Calculated properties

With PET-OMAD-S (machine-learned potential), we obtain for AuAg4In in P3m1 an E_f of 0.02 eV atom⁻¹.
Calculations on SrNb2Cu2 in I4/mmm with r²SCAN (remark: doubtful) yield a nearest-neighbor distance averaged over all atoms of 2.790 Å.
With HSE12s, we obtain for Ti3Pd5 in P4/mmm (-1.6% biaxial strain parallel to (110)) (remark: doubtful: the k-mesh, or the interpolation on it, may be too coarse) a mean density of states in a window of roughly ±0.2 eV centred on E_F of 0.413 states/eV per atom.
With MACE-MPA-0 (machine-learned potential), we obtain for BaPtN in P4_2/mmc a c44 of 26.68 GPa, a Poisson's ratio (Voigt–Reuss–Hill average) of 0.324, a speed of sound (longitudinal, polycrystalline) of 3.564 km/s, a polycrystalline shear wave velocity of 1.819 km/s and a θ_D^el of 219.2 K.
Calculations on Ti8NbVCo2 in I4/mmm (+3% biaxial strain parallel to (001)) with HSE yield a mean density of states in a window of roughly ±0.4 eV centred on E_F of 1.120 states/eV per atom.
With HSE, we obtain for MgCu2S2 in R-3m (in the MgCu2Se2 lattice) a calculated smallest direct gap of 1.426 eV.
With PET-MAD-S 1.6+D3(BJ) (machine-learned potential), we obtain for magnesium nitride in R-3c (uniaxial strain ε = -0.5% along [0001]) a strain energy of 0.169 meV atom⁻¹ and a stress along the uniaxial loading direction (positive for tension) of -0.908 GPa.
Calculations on ZrAgZn2 in P4/mmm with GGA-PBEsol yield a c33 of 119.5 GPa, a c44 of 77.86 GPa, an intraband plasma frequency ω_p (isotropic average) of 4.550 eV, a ħω_p,ab of 4.057 eV, a Drude plasma energy ħω_p along the c axis of 5.402 eV and a directionally averaged resistivity–mean free path product of 10.81 10⁻¹⁶ Ω m².
Calculations on Zn3CoN in P4/mmm with LAK (remark: doubtful: it includes the strain energy of another functional's geometry) yield an E_f of 0.34 eV atom⁻¹.
Calculations on NaIn3P2Te2 in P-4m2 with HISS yield a lowest optical-branch frequency at the BZ center (negative for an imaginary mode) of 29.47 1/cm.
With GGA-PBEsol, we obtain for Ga2B2AsP3 in Pm (remark: doubtful: the gap is so narrow that the bands may be inverted) an average electron effective mass of 0.45 m_e.
Calculations on MnSc2O in R3m with HSE yield a mean density of states in a window of roughly ±0.2 eV centred on E_F of 0.416 states/eV per atom, a spin polarization near the Fermi level of -24.00 % and a largest single-site spin moment (m_max) of 4.134 Bohr magnetons.
Calculations on cubic antiperovskite Ca3GeO in Pm-3m (uniaxial strain ε = +0.75% along [001]) with r²SCAN yield a strain energy of 0.479 meV atom⁻¹ and a stress along the uniaxial loading direction (positive for tension) of 0.971 GPa.
In the lab, CaCO3 (R-3c) shows a volume of 12.25 Å³/atom (295 K, diffraction). Calculations on calcite calcium carbonate with HSE yield a cell volume per atom of 12.4 Å3/atom.
With PBEsol+SOC, we obtain for Ir7Ga in Fm-3m (remark: doubtful: it includes the strain energy of another functional's geometry) an E_f of -0.08 eV atom⁻¹.
With GGA-PBEsol, we obtain for Cd3In3Bi3SeS2 in Cm a cell volume per atom of 31.8 Å3/atom.
Calculations on AuGaS2 in R-3m with r2SCAN+rVV10 yield a cell volume per atom of 19.8 Å3/atom.
With r2SCAN+D3(BJ), we obtain for CdI2-type hafnium diselenide (remark: without LO-TO splitting) a highest-frequency Γ mode without LO–TO splitting of 223 1/cm.
With DFT-LDA, we obtain for chalcopyrite CdSnSb2 a calculated E_gap of 0.00 eV.
Calculations on MgCdZn2O4 in P-42m with GW (G₀W₀@HSE06) yield a calculated smallest direct gap of 2.889 eV.
With DFT-LDA, we obtain for CsRb3Te2 in P-4m2 an E_f of -1.02 eV atom⁻¹.
With DFT-LDA, we obtain for MgZnO2 in P-4m2 a cell volume per atom of 11.3 Å3/atom.
Calculations on Cu2CdVS2Se2 in Fmm2 with PBEsol+SOC yield a mean density of states in a window of roughly ±0.2 eV centred on E_F of 0.371 states/eV per atom, a largest single-site spin moment (m_max) of 1.140 Bohr magnetons and a largest absolute orbital contribution to an atom's magnetic moment of 0.025 Bohr magnetons.
Calculations on Cd5STe4 in R3m (+1.6% uniaxial strain along [1-100]) with Stillinger-Weber (force field) yield a strain energy of 1.530 meV atom⁻¹ and a stress along the uniaxial loading direction (positive for tension) of 0.979 GPa.
Calculations on calcium thiosilicate in Ama2 with GGA-PBEsol yield a calculated E_gap of 2.97 eV.
As measured, unstrained MgWO4 (P2/c) has a volume of 10.98 Å³/atom (diffraction). With GGA-PBEsol, we obtain for wolframite-type magnesium tungstate in P2/c (-1% biaxial strain parallel to (001)) a cell volume per atom of 10.8 Å3/atom.
Measurements on HgTe (F-43m) find a thermal conductivity of 2 W/(m K) (298 K, undoped). Calculations on zinc-blende mercury telluride (uniaxial strain ε = -1% along [110]) with GGA-PBEsol (remark: doubtful: the differences between the cells may be largely numerical noise or rounding) yield a mean κ_lat (T = 300 K) of 2.177 W/mK and a directionally averaged lattice thermal conductivity at 300 K without isotope scattering of 2.187 W/mK.
With MACE-MPA-0+D3(BJ) (machine-learned potential), we obtain for In2IClBr4 in P1 a bulk modulus K of 10 GPa.
With PBEsol+SOC, we obtain for CePdBi in P6_3/mmc a mean density of states in a window of roughly ±0.2 eV centred on E_F of 2.598 states/eV per atom, a largest single-site spin moment (m_max) of 0.823 Bohr magnetons and a largest absolute orbital contribution to an atom's magnetic moment of 0.631 Bohr magnetons.
Calculations on GaAl2As2Bi in Cm (in the GaAl2As2Sb lattice) with GGA-PBEsol yield a calculated smallest direct gap of 0.262 eV.
Calculations on Mn3Co4Ge in I4/mmm (+0.8% biaxial strain parallel to (100)) with PET-OMat-S (machine-learned potential) yield a cell volume per atom of 11.7 Å3/atom.
In experiments on YB2 (P6/mmm), the resistivity is 39 μΩ cm (single crystal, in the basal plane, 293 K) and the resistivity is 39 μΩ cm (298 K). With r²SCAN, we obtain for AlB2-type yttrium diboride a phonon-limited basal-plane resistivity at 300 K of 14.04 micro-ohm cm, a phonon-limited resistivity along the c axis at 300 K of 15.46 micro-ohm cm, a λ of 0.410 and an electron MFP at 300 K of 9.739 nm.